Simulation summary

Within r2SCAN+rVV10, BiCmBr$_{6}$ [R$\bar{3}$] is found to have a formation enthalpy of -1.34 eV per atom.
CaSn$_{2}$F$_{6}$ [Pmn2$_{1}$] was studied in PBE, where its formation enthalpy equals -2.79 eV per atom.
NaMnF$_{3}$ [Pna2$_{1}$] was studied in r2SCAN+U, where its formation enthalpy equals -2.97 eV per atom.
NaLiMg$_{3}$Sn$_{2}$ [C2/m] was studied in r2SCAN, where its formation enthalpy equals -0.30 eV per atom.
Ni$_{5}$V$_{2}$O$_{10}$F$_{2}$ [P$\bar{1}$] was studied in r2SCAN+rVV10, where its formation enthalpy equals -1.83 eV per atom.
Within r2SCAN, NiAs-type RhBi is found to have a formation enthalpy of -0.19 eV per atom.
Within r2SCAN, monoclinic I3 Ir1 Y3 [P2_1/m] is found to have a formation enthalpy of -1.33 eV per atom.
CsInBr$_{2}$ [Cmcm] was studied in r2SCAN+rVV10, where its formation enthalpy equals -1.37 eV per atom.
Sc$_{7}$BCl$_{12}$ [R$\bar{3}$] was studied in PBE, where its formation enthalpy equals -1.89 eV per atom.
Within HSE06, Cs$_{2}$KOsO$_{6}$ [Fmm2] is found to have a formation enthalpy of -1.19 eV per atom.
K$_{2}$Fe$_{4}$O$_{7}$ [P$\bar{3}$1m] was studied in r2SCAN+U+rVV10, where its formation enthalpy equals -1.78 eV per atom.
TaBO$_{4}$ [I4$_{1}$/a] was studied in PBE0, where its formation enthalpy equals -2.60 eV per atom.
BaZnS$_{2}$ [Pnma] was studied in PBE, where its formation enthalpy equals -1.45 eV per atom.
LuPb$_{2}$ [Cmcm] (no spin) was studied in r2SCAN, where its formation enthalpy equals -0.35 eV per atom.
RbSrTiNbO$_{6}$ [Pm] was studied in r2SCAN, where its formation enthalpy equals -3.07 eV per atom.
Y$_{4}$Zn$_{2}$Bi$_{3}$ [P6$_{3}$/mmc] was studied in r2SCAN, where its formation enthalpy equals -0.86 eV per atom.
LiPrPtSn [P6$_{3}$mc] was studied in r2SCAN, where its formation enthalpy equals -0.85 eV per atom.
Within PBE, TlBr [P$\bar{6}$m2] is found to have a formation enthalpy of -0.81 eV per atom. When TlBr (Pm-3m) is measured, the formation enthalpy is -173.2 kJ/mol (298.15 K).
PbNb$_{2}$O$_{6}$ [Amm2] was studied in r2SCAN, where its formation enthalpy equals -2.57 eV per atom.
Within r2SCAN+rVV10, RhTeCl [P$\bar{3}$m1] is found to have a formation enthalpy of -0.69 eV per atom.
Within r2SCAN, KYbF$_{3}$ [Pm$\bar{3}$m] is found to have a formation enthalpy of -3.53 eV per atom.
Within r2SCAN, Mn4FeIr3N [P4/mmm] is found to have a formation enthalpy of -0.38 eV per atom.
vacancy-ordered double perovskite Rb$_{2}$TiCl$_{6}$ [Fm$\bar{3}$m] was studied in HSEsol, where its formation enthalpy equals -2.00 eV per atom. In experiments on it, the formation enthalpy is -1778 kJ/mol (powder, 298.15 K, National Bureau of Standards evaluation of solution calorimetry and decomposition pressures).
Within HSEsol, AgBr$_{2}$ [C2/m] is found to have a formation enthalpy of -0.28 eV per atom.